{"compound": "MnCoGe", "space_group": "P63/mmc, No. 194", "system": "(0001)-plane biaxial strain: -2%", "method": "LDA", "density of electronic states g(E) within roughly 0.2 eV on either side of the Fermi level [states/eV per atom]": 0.761, "DOS spin polarization near EF [%]": -12.94, "largest on-site spin moment [μB]": 2.773, "expt.": "MnCoGe (hexagonal Ni2In-type, P63/mmc): ordered moment 2.4 μB (for Mn, NMR)"}
{"compound": "GeSi5C2", "space_group": "R3m, No. 160", "system": "(0001)-plane biaxial strain: +2%", "method": "r²SCAN", "density of electronic states g(E) within roughly 0.2 eV on either side of the Fermi level [states/eV per atom]": 0.185}